Computed values

triclinic ScVWO7 (P-1) was studied in r2SCAN+rVV10, where its volume equals 12.4 Å³ per atom.
monoclinic Y2Ni2O5 (P2/m) was studied in r2SCAN+U, where its formation energy equals -2.61 eV per atom.
cubic La4As3 (I-43d) was studied in r2SCAN+rVV10, where its density equals 6.70 g/cm³, its cohesive energy equals 5.28 eV/atom and its states at Fermi level equals 1.054 per eV per atom.
Within r2SCAN, tetragonal Li4O (P4/nmm) is found to have a formation energy of -1.17 eV per atom.
Within r2SCAN, tetragonal In2GaAlAs4 (I-4) is found to have a volume of 25.4 Å³ per atom.
Within PBEsol, the (113) surface of NaSrNbVO6 (Fdd2) (remark: perhaps lowered by a distortion) is found to have a surface energy of 1.06 J/m².
rhombohedral CaSn2Se4F2 (R-3m) was studied in r2SCAN+rVV10, where its volume equals 22.3 Å³ per atom.
santarosaite (copper metaborate) was studied in r2SCAN+U+rVV10, where its formation energy equals -2.17 eV per atom.
Within r2SCAN, orthorhombic sodium niobate (Pbcm) is found to have a formation energy of -2.61 eV per atom. Experiment gives NaNbO3 (rhombic, Pbcm) a formation enthalpy of -1325 kJ/mol (298 K).
Within r2SCAN, monoclinic aluminium phosphate (P2_1/c) is found to have a volume of 14.1 Å³ per atom. Measurements on AlPO4 (P3221) find a volume of 12.88 Å³/atom (298 K, diffraction).
the cubic FeIr2Be(110) surface (Fm-3m) was studied in r2SCAN, where its surface energy equals 2.72 J/m².
rhombohedral MnAu2Sn3 (R3m) was studied in r2SCAN, where its density equals 9.54 g/cm³, its energy above competing phases equals 56 meV/atom, its cohesive energy equals 3.43 eV/atom and its states at Fermi level equals 0.41 per eV per atom.
orthorhombic Si2CO2 (Cmc2_1) was studied in r2SCAN+rVV10, where its magnetic moment equals 0.00 μB per atom.
Within r2SCAN+U, monoclinic SrMn3O4 (P2_1) is found to have a density of 5.14 g/cm³.
the tetragonal FeAg(110) surface (P4/mmm) was studied in r2SCAN, where its surface energy equals 1.42 J/m².
Within r2SCAN, the trigonal Li2Fe2Ru2O9(01-12) surface (P3c1) (remark: may be polar) is found to have a surface energy of 1.32 J/m².